Computed values

When CsCl (Pm-3m) is measured, the refractive index is 1.6418 (cubic, at 589 nm, 298 K).
Task: estimate the PBEsol result for B2 cesium chloride (remark: of the electrons alone, at long wavelengths).
Answer: refraction index 1.73 and birefringence 0.000

Task: estimate the BEEF-vdW result for mullite-type BiMn₂O₅.
Answer: second-order elastic constant C33 245 GPa, second-order elastic constant C44 70.9 GPa and second-order elastic constant C66 62.6 GPa

In the lab, AgF (Fm-3m) shows a zone-centre TO phonon of 5.1 THz (NaCl structure).
Q: What does r²SCAN+rVV10 give for NaCl-type silver monofluoride?
A: The ω_TO(Γ) is 206 1/cm.

Experiment gives Sc (P63/mmc) a = 3.31, c = 5.25 Å (hcp (A3)).
Task: estimate the r2SCAN result for α-scandium.
Answer: a 3.287 Å and c-axis lattice parameter 5.333 Å

Q: What does r²SCAN0 give for Ba₂HgS₅ (#62)?
A: The enthalpy of formation is -1.44 eV per atom.

Task: estimate the r²SCAN0 result for BaHgS₂ (#26).
Answer: calculated band gap 2.85 eV

Q: What does PBE+D3 give for gamma-silver tungsten oxide (#227) (remark: D3 may have made this false)?
A: The volume is 14.7 Å³ per atom.

Task: estimate the HSEsol result for perovskite KMgF3 (Pm-3m).
Answer: calculated band gap 9.58 eV

In experiments on YbPO4 (I41/amd), the highest zone-centre phonon is 1065 cm⁻¹ (295 K, micro-Raman).
Q: What does PBEsol give for ytterbium orthophosphate (#141) (remark: without LO-TO splitting)?
A: The highest-frequency Γ mode without LO–TO splitting is 1030 1/cm.

When HgIn2Se4 (I-4) is measured, the band gap is 1.45 eV.
Q: What does HSE06+D3 give for mercury indium selenide (#82)?
A: The calculated smallest valence-to-conduction band separation at the same k-point is 1.47 eV.

Q: What does revPBE+D3 give for sodium trihydrogen selenite (#14)?
A: The volume is 11.9 Å³ per atom.

Q: What does PBE+D3 give for Ta₅Ge₃ (#140)?
A: The enthalpy of formation is -0.43 eV per atom.

In experiments on Zr (P63/mmc), a = 3.23, c = 5.15 Å (cph).
Task: estimate the r2SCAN result for hcp zirconium.
Answer: a 3.247 Å and c-axis lattice parameter 5.151 Å

Q: What does PBE give for filled skutterudite CeFe4P12 (Im-3)?
A: The magnetization M is 0.00 μ_B/atom.

Measurements on Bi2Te3 (R-3m) find a static permittivity of 360 (in the basal plane, 298 K, free-carrier (Drude) part separated, infrared reflectance oscillator fit).
Task: estimate the r²SCAN+D4 result for rhombohedral bismuth(III) telluride (#166).
Answer: total (electronic + ionic) dielectric constant 73.9

Experiment gives FeF2 (P42/mnm) a C11 of 126.5 GPa (1.5 K), a C12 of 98.72 GPa (1.5 K) and a C13 of 93 GPa (at 1.5 K).
Q: What does PBE give for rutile-type ferrous fluoride?
A: The shear modulus (isotropic average) is 31.6 GPa, the isotropic modulus of elasticity E is 85.4 GPa, the Poisson coefficient ν in the isotropic approximation is 0.351, the second-order elastic constant C11 is 113 GPa, the second-order elastic constant C12 is 83.9 GPa and the second-order elastic constant C13 is 79.7 GPa.

In the lab, Cs2CuNbSe4 (Fddd) shows a = 5.804, b = 14.486, c = 25.418 Å (293 K, diffraction, on the paper's own axes).
Q: What does B3LYP give for Cs2CuNbSe4 (Fddd)?
A: The a is 5.928 Å, the unit-cell edge length b is 15.289 Å and the c-axis lattice parameter is 26.753 Å.

Experimentally, SrCl2 (Fm-3m) has a bulk modulus of 32.83 GPa (fluorite, 300 K, isothermal, from single-crystal constants, pulse ultrasonic elastic constants).
Task: estimate the HSE06+D3 result for fluorite-type strontium chloride (#225).
Answer: bulk modulus 40 GPa

Measurements on Cu2CoSnS4 (I-42m) find a = 5.4, c = 10.796 Å (stannite, powder XRD).
Q: What does BLYP give for stannite CCoTS?
A: The a is 5.533 Å and the c-axis lattice parameter is 10.999 Å.

Task: estimate the MS2 result for gamma′-trinickel aluminide (#221).
Answer: volume 10.9 Å³ per atom

As measured, BP (F-43m) has a C44 of 160 GPa (zincblende, 298 K, Brillouin scattering).
Task: estimate the SCAN result for zincblende boron phosphide (#216).
Answer: second-order elastic constant C33 371 GPa, second-order elastic constant C44 203 GPa and second-order elastic constant C66 203 GPa

Task: estimate the G0W0@PBE result for CsCdAuS2 (Cmme) (on the r2SCAN+rVV10 structure).
Answer: calculated smallest valence-to-conduction band separation at the same k-point 3.73 eV

In experiments on NbMn2 (P63/mmc), the formation enthalpy is -45.04 kJ/mol (C14 Laves, MgZn2-type, 298 K, drop isoperibolic calorimetry in Ni bath).
Task: estimate the optB88-vdW result for NbMn2 (P63/mmc).
Answer: enthalpy of formation -0.18 eV per atom

When MgFe2O4 (spinel, Fd-3m) is measured, the saturation moment per atom is 0.157 μB (0 K).
Q: What does rVV10 give for inverse spinel magnesium ferrite (#74)?
A: The magnetization M is 0.02 μ_B/atom.

Task: estimate the r²SCAN with spin-orbit coupling result for orthorhombic lanthanum indate (#62) (structure relaxed at the r²SCAN level).
Answer: calculated band gap 3.50 eV

Measurements on Al (Fm-3m) find a bulk modulus of 70 GPa.
Q: What does vdW-DF2 give for aluminum?
A: The bulk modulus is 60 GPa.

Task: estimate the B3LYP result for Cr3Si (Pm-3n).
Answer: bulk modulus 86 GPa

Q: What does vdW-DF3-opt2 give for neodymium scandate (#62)?
A: The shear modulus (isotropic average) is 85.6 GPa, the isotropic modulus of elasticity E is 220 GPa, the Poisson coefficient ν in the isotropic approximation is 0.284, the second-order elastic constant C11 is 279 GPa, the second-order elastic constant C12 is 112 GPa and the second-order elastic constant C13 is 129 GPa.

Experimentally, GeTe (R3m) has a formation enthalpy of -7.8 kcal/mol, or -0.169 eV/atom (298 K).
Q: What does rev-vdW-DF2 give for rhombohedral germanium monotelluride?
A: The enthalpy of formation is -0.10 eV per atom.

In the lab, Y5Sn3 (P63/mcm) shows a formation enthalpy of -582.4 kJ/mol, or -0.7545 eV/atom (calorimetry).
Task: estimate the r²SCAN+rVV10 result for Y5Sn3 (P63/mcm).
Answer: enthalpy of formation -0.90 eV per atom

Task: estimate the PBE0 result for SrHI₃O₉ (#14).
Answer: enthalpy of formation -0.79 eV per atom

Q: What does optB88-vdW give for BIBO (BiBO)?
A: The shear modulus (isotropic average) is 30.9 GPa, the isotropic modulus of elasticity E is 76.6 GPa, the Poisson coefficient ν in the isotropic approximation is 0.238, the second-order elastic constant C11 is 219 GPa, the second-order elastic constant C12 is 64.7 GPa and the second-order elastic constant C13 is 67.2 GPa.